Simulation summary

## MgZnO2 (P3m1)
GW (G₀W₀@PBE) results
calculated E_g (direct): 3.268 eV
observed: MgZnO2 (alloy, P63mc): band gap = 4.5 eV (film)

## Co4GeSi3 (R3)
DFT (PBEsol) results
average volume per atom: 11 Å³ per atom

## indium gallium scandium antimonide InGaScSb3 (I4mm)
DFT (PBE) results
D(E) averaged from about 0.2 eV below to about 0.2 eV above E_F: 0.475 states/eV per atom

## scandium tungsten antimonide Sc3W3Sb2 (Amm2), at 2 GPa
DFT (PBE) results
calculated bandgap: 0.0 eV

## indium gallium aluminum nitride InGaAl2N4 (Cm), +1.2% uniaxial strain parallel to [010]
HSE06@PBE results
calculated E_g (direct): 3.113 eV

## Pt
GFN1-xTB (tight binding) results
average volume per atom: 17 Å³ per atom
observed: volume = 15.09 Å³/atom (diffraction)

## nickel magnesium germanide Ni2MgGe (Fm-3m)
DFT (PBE) results
remark: doubtful
lowest ω_opt(Γ) (< 0 if imaginary): 120.6 1/cm

## magnesium zinc oxide Mg5ZnO6 (P31m), at 5 GPa
DFT (PBEsol) results
low-frequency dielectric constant: 6